First-principles data

Formula; Symmetry; System; Theory; Volume [Å³/atom]; measured
RbAlO2; I-42d; -; M06-SX; 15.5; RbAlO2 (Fd-3m): volume 15.47 Å³/atom (diffraction)
triclinic Cd2SnPbPSb3; P1; -; TM; 32.3; -
orthorhombic PbSn3TeSe3; Amm2; -; MACE-MPA-0 (machine-learned potential); 30.1; -
hexagonal Ru3Ir; P-6m2; -; OFR2; 13.6; -
monoclinic AgZnGaSe3; Cm; -; PET-MAD-S 1.6 (machine-learned potential); 24.2; -
TiNiSi4; P4/mmm; -1.6% biaxial strain in the (100) plane; DFT-r2SCAN; 14.3; -
trigonal HfW2C3; P-3m1; -; SevenNet-l3i5 (machine-learned potential); 11.1; -
tetragonal Sr2CuInO3S; P4/nmm; -; LDA+U; 15.5; -
monoclinic Ga2SeTe2; Cc; -0.5% (010) biaxial strain; DFT-r2SCAN; 30.1; -
SrPt2Hg3; P6/mmm; -; MS-B86bl; 22.7; -
dhcp Pd; -; -; DFT-HSE06; 14.9; Pd (Fm-3m): volume 14.71 Å³/atom (diffraction)
rhombohedral HfSiC2; R3m; -; SevenNet-0 (machine-learned potential); 13.0; -
trigonal MgZn2As2; P-3m1; -; PBEsol+D3(BJ); 18.0; -
tetragonal SrCa2Si; P4/mmm; -; r2SCAN+rVV10; 34.3; -
monoclinic Sc2Mn2RuSn; C2/m; -; PET-OMat-S (machine-learned potential); 16.7; -
CaGa2As2O7; R32; -; r2SCAN+rVV10; 15.0; -